Computed values

When monoclinic Ni7Zn3 [C2/m, monoclinic] (without spin polarization) is calculated with DFT (PBEsol), the volume is 11.0 Å³ per atom. As measured, unstrained TaB2 (P6/mmm) has a volume of 8.93 Å³/atom (diffraction). When AlB2-type tantalum diboride [P6/mmm, hexagonal] (+2.4% strain applied along the [11-20] axis) is calculated with PET-MAD-S 1.6 (machine-learned potential), the volume is 9.2 Å³ per atom. Experimentally, C10H9N3 (P-1) at ambient pressure has a volume of 10.40 Å³/atom (200 K, diffraction). We ran r²SCAN+D3(BJ) on C10H9N3 [P-1] (at 0.5 GPa) and found that its volume is 9.3 Å³ per atom. When orthorhombic MgAl2Se4 [Aem2, orthorhombic] is calculated with r2SCAN meta-GGA, the volume is 25.5 Å³ per atom. We ran HSE06 hybrid DFT on trigonal ScHfTaO6 [P-31c, trigonal] (ε_biax = -1.5% in the (0001) plane) and found that its volume is 11.9 Å³ per atom. We ran PET-OMAD-S (machine-learned potential) on Pd6SbTe2 [I4mm] (+0.5% biaxial strain in the (001) plane) and found that its volume is 18.7 Å³ per atom. When orthorhombic FeRhO4 [Imm2, orthorhombic] is calculated with DFT (PBEsol), the volume is 9.4 Å³ per atom. We ran r²SCAN+D3(BJ)-ATM+SOC on hexagonal Zr6GaP2 [P-62m, hexagonal] (ε_biax = +3% in the (0001) plane) and found that its volume is 19.8 Å³ per atom. We ran DFT (PBEsol) on trigonal NiCu5 [P-3m1, trigonal] and found that its volume is 11.2 Å³ per atom. When trigonal GaAl2P3 [P3m1, trigonal] is calculated with PET-OMat-S (machine-learned potential), the volume is 20.9 Å³ per atom. Experimentally, unstrained NiAs2 (Pnnm) has a volume of 16.29 Å³/atom (diffraction). We ran PET-OMat-S (machine-learned potential) on rammelsbergite (nickel diarsenide) (ε_biax = +0.75% in the (001) plane) and found that its volume is 16.6 Å³ per atom. We ran DFT (PBEsol) on monoclinic BeZnSe2 [Cm, monoclinic] (-0.8% strain applied along the [010] axis) and found that its volume is 19.4 Å³ per atom. When WGe2 [I4/mmm] (+1.2% biaxial strain in the (001) plane) is calculated with DFT (PBEsol), the volume is 15.2 Å³ per atom. When rhombohedral Sb4S3 [R-3m, rhombohedral] (ε_biax = -0.5% in the (0001) plane) is calculated with rev-vdW-DF2, the volume is 26.1 Å³ per atom. We ran EAM (force field) on hexagonal MoAu2 [P6/mmm, hexagonal] and found that its volume is 17.5 Å³ per atom. We ran PET-OMat-S (machine-learned potential) on monoclinic Fe3CoPtNi5 [Pm, monoclinic] and found that its volume is 11.7 Å³ per atom. When orthorhombic GaScBi2 [Ama2, orthorhombic] is calculated with PET-OMAD-S (machine-learned potential), the volume is 27.8 Å³ per atom. We ran vdW-DF2 on tetragonal Mn2Co5Pt [P4mm, tetragonal] and found that its volume is 13.1 Å³ per atom. When tetragonal CaPb2Se3 [I4/mmm, tetragonal] is calculated with DFT-LDA, the volume is 27.1 Å³ per atom. When CdGeP2 (I-42d) is measured, the volume is 22.15 Å³/atom (diffraction). We ran r2SCAN meta-GGA on chalcopyrite CdGeP2 [I-42d] and found that its volume is 22.5 Å³ per atom. We ran rev-vdW-DF2 on monoclinic SbSe2 [C2/m, monoclinic] and found that its volume is 27.0 Å³ per atom. When orthorhombic Rb2LiAgBr2Cl2 [Pmm2, orthorhombic] is calculated with PET-OMat-S (machine-learned potential), the volume is 31.4 Å³ per atom. We ran r2SCAN meta-GGA on orthorhombic Mg5Ir6Al [Immm, orthorhombic] and found that its volume is 14.5 Å³ per atom. When tetragonal LaCoGa5 [P4/mmm, tetragonal] is calculated with DFT (PBEsol), the volume is 18.0 Å³ per atom.